DFT results

Q: What does r²SCAN give for tetragonal NbZrTi2O8 (I-4m2) (remark: doubtful)?
A: The density of states N(E) averaged over approximately EF ± 0.4 eV is 0.282 states/eV per atom.

Task: estimate the GGA-PBEsol result for trigonal Ta3Mo3Si2C4 (P3m1).
Answer: density of states N(E) averaged over approximately EF ± 0.4 eV 0.481 states/eV per atom

Task: estimate the GGA-PBEsol result for tetragonal CoIn3 (P4_2/mnm) (+1.5% biaxial strain in (001), no Poisson relaxation).
Answer: density of states N(E) averaged over approximately EF ± 0.4 eV 0.464 states/eV per atom, E(ε) − E(0) 5.650 meV per atom and mean in-plane stress σ∥ (positive = tensile) 2.907 GPa

Q: What does vdW-DF-C09 give for monoclinic Mo3VSe4Te4 (Cm) (+1% strain along the [100] axis, no transverse cell relaxation)?
A: The density of states N(E) averaged over approximately EF ± 0.4 eV is 0.463 states/eV per atom.

Task: estimate the vdW-DF-cx result for trigonal Ge2Sc2Te5 (P-3m1) (P-3m1 ordering, 14% unlike pairs).
Answer: density of states N(E) averaged over approximately EF ± 0.4 eV 0.218 states/eV per atom and relative energy vs. the P-3m1 ordering with 29% heteroatomic pairs -7.969 meV per atom

Task: estimate the LDA result for ScAl2B3N6 (P-6m2) (on the lattice of GaAl2B3N6).
Answer: density of states N(E) averaged over approximately EF ± 0.4 eV 0.152 states/eV per atom

Task: estimate the PBE+D4 result for AuInTe2 (P-6m2) (at 0.5 GPa).
Answer: density of states N(E) averaged over approximately EF ± 0.4 eV 0.494 states/eV per atom

Q: What does RPBE give for trigonal TaSiC2 (P3m1) (-1% equibiaxial strain in (10-10))?
A: The density of states N(E) averaged over approximately EF ± 0.4 eV is 0.310 states/eV per atom.

Q: What does GGA-PBEsol give for orthorhombic Ni2PAs (Amm2)?
A: The density of states N(E) averaged over approximately EF ± 0.4 eV is 0.527 states/eV per atom and the relative energy vs. the Amm2 ordering with 39% heteroatomic pairs is 11.20 meV per atom.

Task: estimate the GGA-PBEsol result for hexagonal Au2HgSn (P-6m2) (at a pressure of 1 GPa).
Answer: density of states N(E) averaged over approximately EF ± 0.4 eV 0.347 states/eV per atom

Task: estimate the LDA result for Pt2SSe3 (P-3m1) (P-3m1 order with 25% unlike pairs).
Answer: density of states N(E) averaged over approximately EF ± 0.4 eV 0.241 states/eV per atom

Q: What does RPBE give for trigonal Mo2ZrVSe8 (P-3m1)?
A: The density of states N(E) averaged over approximately EF ± 0.4 eV is 0.562 states/eV per atom, the spin polarization near the Fermi level is 26.49 % and the highest spin magnetic moment among all atomic sites is 1.485 μB.

Task: estimate the revPBE result for orthorhombic HfWTi2O8 (C222) (+2% equibiaxial strain in (001)).
Answer: density of states N(E) averaged over approximately EF ± 0.4 eV 0.449 states/eV per atom, spin polarization near the Fermi level 69.90 % and highest spin magnetic moment among all atomic sites 0.694 μB

Task: estimate the optB86b-vdW result for L10 PtCo (remark: not the ground state; doubtful: the run may have ended in a false, metastable or unconverged electronic or spin state).
Answer: density of states N(E) averaged over approximately EF ± 0.4 eV 1.578 states/eV per atom and highest spin magnetic moment among all atomic sites 1.524 μB
Experiment gives it an ordered moment of 1.7 μB (for Co, on a powder).

Q: What does optB88-vdW give for orthorhombic Pt7Si4 (Imm2) (at a pressure of 8 GPa)?
A: The density of states N(E) averaged over approximately EF ± 0.4 eV is 0.326 states/eV per atom.

Task: estimate the r²SCAN+rVV10 result for monoclinic Sn4Se5Te3 (Cm).
Answer: density of states N(E) averaged over approximately EF ± 0.4 eV 0.268 states/eV per atom

Task: estimate the LDA result for tetragonal HgBa2Ca2Zn3O8 (P4/mmm).
Answer: density of states N(E) averaged over approximately EF ± 0.4 eV 0.137 states/eV per atom

Task: estimate the r²SCAN+rVV10 result for CoCu5Sn6 (P-3m1) (+1% uniaxial strain along [1-100]).
Answer: density of states N(E) averaged over approximately EF ± 0.4 eV 0.426 states/eV per atom

Q: What does vdW-DF-C09 give for trigonal FeCoO2 (P3m1) (+1.5% strain along the [0001] axis, no transverse cell relaxation)?
A: The density of states N(E) averaged over approximately EF ± 0.4 eV is 1.076 states/eV per atom, the spin polarization near the Fermi level is -70.94 % and the highest spin magnetic moment among all atomic sites is 3.644 μB.

Task: estimate the r²SCAN result for hexagonal ScMn2 (P6_3/mmc) (using the TaMn2 cell parameters).
Answer: density of states N(E) averaged over approximately EF ± 0.4 eV 0.988 states/eV per atom

Q: What does GFN1-xTB (tight binding) give for trigonal Nb3ReS4Se4 (P3m1)?
A: The density of states N(E) averaged over approximately EF ± 0.4 eV is 0.934 states/eV per atom.

Task: estimate the SCAN result for tetragonal ScAuGe (P4_2/mmc).
Answer: density of states N(E) averaged over approximately EF ± 0.4 eV 0.612 states/eV per atom

Q: What does GGA-PBEsol give for orthorhombic SrNiO2 (Pnma) (using the SrZnO2 cell parameters)?
A: The density of states N(E) averaged over approximately EF ± 0.4 eV is 0.448 states/eV per atom, the spin polarization near the Fermi level is -57.58 % and the highest spin magnetic moment among all atomic sites is 1.413 μB.

Task: estimate the GGA-PBE result for cubic RbOs2O6 (Fd-3m) (uniaxially strained by -3% along [001]).
Answer: density of states N(E) averaged over approximately EF ± 0.4 eV 0.597 states/eV per atom

Q: What does GGA-PBE give for trigonal SnSi5C4Ge2 (P3m1)?
A: The density of states N(E) averaged over approximately EF ± 0.4 eV is 0.165 states/eV per atom.

Q: What does GGA-PBE give for HfZr4TiN6 (Pm)?
A: The density of states N(E) averaged over approximately EF ± 0.4 eV is 0.346 states/eV per atom.

Task: estimate the LDA result for trigonal HfMoN2 (P-3m1) (P-3m1 ordering, 8% unlike pairs).
Answer: density of states N(E) averaged over approximately EF ± 0.4 eV 0.417 states/eV per atom

Q: What does GGA-PBEsol give for monoclinic Nb2O2F3 (C2/c) (remark: doubtful)?
A: The density of states N(E) averaged over approximately EF ± 0.4 eV is 0.399 states/eV per atom.

Q: What does revPBE give for orthorhombic zirconium monosilicide (Cmmm) (relaxed from a Pmm2 structure)?
A: The density of states N(E) averaged over approximately EF ± 0.4 eV is 0.523 states/eV per atom and the relative energy vs. the Cmmm polymorph is 0.25 meV per atom.

Q: What does GGA-PBE give for monoclinic Co3Ni2Si10 (C2/m) (uniaxially strained by -1% along [001])?
A: The density of states N(E) averaged over approximately EF ± 0.4 eV is 0.228 states/eV per atom, the E(ε) − E(0) is 1.086 meV per atom and the longitudinal stress in uniaxial tension (+) or compression (−) is -2.679 GPa.

Q: What does optB88-vdW give for W3VS2Se6 (P3m1)?
A: The density of states N(E) averaged over approximately EF ± 0.4 eV is 0.152 states/eV per atom, the spin polarization near the Fermi level is -16.47 % and the highest spin magnetic moment among all atomic sites is 0.834 μB.

Q: What does GGA-PBE give for MgMn2Se4 (Fd-3m) (remark: doubtful)?
A: The density of states N(E) averaged over approximately EF ± 0.4 eV is 0.725 states/eV per atom and the spin polarization near the Fermi level is -58.10 %.